First-principles data

compound & space group & case & lab value & theory & V/N [Å^3/atom] \\
\hline
TiMo2Au & P42/mmc & - & - & r²SCAN & 16.0 \\
Hf$_2$Ga$_2$N & P6$_3$/mmc, hexagonal & - & - & r²SCAN & 16.6 \\
TmCuO$_2$ & P6$_3$/mmc, hexagonal & - & - & r²SCAN & 14.5 \\
HfCu$_2$ & I4/mmm, tetragonal & - & - & r²SCAN & 14.8 \\
LuAsO$_4$ & Cmcm, orthorhombic & - & LuAsO4 (I41/amd): volume = 12.53 Å³/atom (diffraction) & r²SCAN & 13.9 \\
Ba$_{26}$YO$_{26}$N & I4mm, tetragonal & - & - & r2SCAN0 & 20.8 \\
LuAlSeS$_2$ & R3m, rhombohedral & - & - & r²SCAN & 24.4 \\
YB & R$\bar{3}$m, rhombohedral & - & - & r2SCAN+D4 & 17.1 \\
NaCl-type SnSe & - & - & volume = 27.27 Å³/atom (diffraction) & r2SCAN+rVV10 & 26.8 \\
K$_3$LuF$_6$ & Ia$\bar{3}$, cubic & - & - & r²SCAN & 19.5 \\
ZrCoAs & Pnma, orthorhombic & - & - & r²SCAN & 15.1 \\
Cd$_7$Sb$_2$Te$_4$ & P4$_2$/nmc, tetragonal & - & - & r2SCAN+rVV10 & 32.9 \\
ScVGe & P$\bar{6}$2m, hexagonal & nonmagnetic calculation & - & r²SCAN & 17.3 \\
Laves phase KBi$_2$ & - & - & - & r2SCAN+rVV10 & 35.3 \\
Ca6Ti5H4O14 & P1 & no spin & - & r2SCAN+U & 11.7 \\
r-BN & R3m, rhombohedral & - & BN (F-43m): volume = 5.91 Å³/atom (diffraction) & r2SCAN+rVV10 & 8.8 \\